Calculated properties

| formula | space group | case | method | remark | result | measured |
|---|---|---|---|---|---|---|
| NbSiC2 | P63mc | neutral Si-on-Nb antisite, 32-atom cell, from the pure elements | PET-OMat-S (machine-learned potential) | - | defect formation enthalpy ΔH$_{f}$ -0.11 eV | - |
| SnC | Pnnm | As substituting for Sn, 25% As | PBE+D3(BJ) | - | density of states N(E) averaged over approximately E$_{F}$ ± 0.4 eV 0.251 states/eV per atom | - |
| Sb2SeTe2 | Pm | sheet, 2 layers | HSE06@PBE | doubtful | electron affinity 4.42 eV | - |
| wurtzite cadmium selenide | - | (10$\bar{1}$0)-oriented surface, 11.4 Å film | WC | - | ionization potential (IP) 5.70 eV | CdSe (P63mc): ionisation energy = 6.6 eV (photoemission threshold) |
| Ca$_{3}$SSe$_{2}$ | P$\bar{6}$m2 | (11$\bar{2}$0)-oriented surface, 10.2 Å film | PBE | - | E$_{surf}$ 0.71 J m-2 | - |
| InGaBN3 | P63/m | - | rev-vdW-DF2 | - | ρ 4.690 g/cm³; mean distance to the closest neighbouring atom 1.628 angstrom; a 5.329 angstrom; unit-cell edge length c 6.833 angstrom; average bond length from B to its 3 closest atoms 1.463 angstrom; average bond length from Ga to its 3 closest atoms 1.856 angstrom | - |
| BaLi$_{2}$GeS$_{4}$ | I$\bar{4}$2m | (1 0 0)-oriented surface, 16.7 Å film | PET-OMAD-S (machine-learned potential) | - | E$_{surf}$ 0.44 J m-2 | - |
| rhombohedral bismuth | - | (0001)-oriented surface, 7.8 Å film | PBE+D3(BJ) | - | density of states N(E) averaged over approximately E$_{F}$ ± 0.2 eV 0.126 states/eV per atom | - |
| Li$_{2}$Pd$_{3}$Pt$_{9}$Cd$_{2}$ | Fmm2 | - | PBEsol | - | average bond length from Pd to its 12 closest atoms 2.759 angstrom | - |
| diamond-cubic Ge | Fd-3m | - | GFN1-xTB (tight binding) | - | density of states N(E) averaged over approximately E$_{F}$ ± 0.4 eV 0.060 states/eV per atom; Hill-averaged shear modulus G$_{H}$ 33.24 GPa; Young's modulus (Voigt–Reuss–Hill average) 86.00 GPa; stiffness matrix element C11 104.4 GPa; stiffness matrix element C12 51.98 GPa; stiffness matrix element C44 38.97 GPa | shear modulus = 54.5 GPa (isotropic aggregate from single-crystal elastic constants), Young's modulus = 133 GPa (single crystal, 298 K, whisker, along its axis), C11 = 129 GPa (cubic, single crystal, 298 K), C12 = 48 GPa (diamond), C44 = 66.8 GPa (diamond cubic, single crystal, 298 K, n-type, 45 ohm cm) |
| Ge$_{3}$C | R3m | - | GFN1-xTB (tight binding) | - | density of states N(E) averaged over approximately E$_{F}$ ± 0.4 eV 0.131 states/eV per atom | - |
| TiW | Cmmm | (0 1 0)-oriented surface, 9.1 Å film | PBE+rVV10L | - | calculated bandgap 0.00 eV | - |
| Ta2NbVO10 | Pm | - | LAK | doubtful | m$_{e}$* 2.14 m₀ | - |
| ordered MgSn$_{0.5}$Si$_{0.5}$N$_{2}$ | I$\bar{4}$ | carbon incorporated on the nitrogen sublattice (C$_{\mathrm{N}}$), 1 in 16 | PBE | - | substitutional energy 3.61 eV | - |
| delta-molybdenum mononitride | P6$_{3}$mc | oxygen incorporated on the nitrogen sublattice (O$_{\mathrm{N}}$) (site 2 of 2), 1 in 16 | PBE | - | density of states N(E) averaged over approximately E$_{F}$ ± 0.4 eV 0.386 states/eV per atom | - |
| NaSnSb | P6$_{3}$mc | neutral tin vacancy (V$_{\mathrm{Sn}}$), 24-atom cell | r²SCAN | - | average displacement of first-nearest-neighbor atoms away from the defect site -0.289 angstrom; largest displacement of a host atom 0.460 angstrom | - |
| 2H-lanthanum dibromide | - | two-dimensional (2D) nanosheet, 1 layer | LDA | - | calculated bandgap 0.00 eV | - |
| hafnium silicon telluride | P4/nmm | selenium incorporated on the tellurium sublattice (Se$_{\mathrm{Te}}$), 1 in 8 | rev-vdW-DF2 | - | density of states N(E) averaged over approximately E$_{F}$ ± 0.4 eV 0.219 states/eV per atom | - |
| Hf$_{2}$CSn MAX phase | P6$_{3}$/mmc | aluminum incorporated on the tin sublattice (Al$_{\mathrm{Sn}}$), 1 in 8 | r²SCAN | - | a 3.318 angstrom; unit-cell edge length c 14.39 angstrom; ⟨d$_{NN}$⟩ (dopant site, 12-fold coordination) 3.175 angstrom; relative change in mean atomic volume -0.704 % | - |
| In2GaAlP4 | R3m | neutral P vacancy (next to 1 Ga and 3 In), 32-atom cell | r²SCAN | doubtful | net spin magnetisation per cell 0.443 Bohr magnetons; maximum local spin moment 0.041 Bohr magnetons | - |
| CuAu-I-type GaAs$_{0.5}$Sb$_{0.5}$ | - | tin incorporated on the antimony sublattice (Sn$_{\mathrm{Sb}}$), under +2.4% of biaxial strain in the (001) plane, 25% Sn | MS2 | - | calculated occupied-unoccupied gap 0.000 eV | - |
| AgCrTe$_{2}$ | R3m | neutral carbon interstitial defect (C$_{\mathrm{i}}$), 28-atom cell | PBE | - | net spin magnetisation per cell 19 Bohr magnetons; maximum local spin moment 3.046 Bohr magnetons | - |
| TiNbCN | P4/mmm | - | PBEsol | without LO-TO splitting | top zone-centre optical mode 610 cm^-1 | - |
| Sn3Si | I-42d | (110) surface, 11.2 Å film | PBEsol | - | E$_{surf}$ 0.50 J m-2 | - |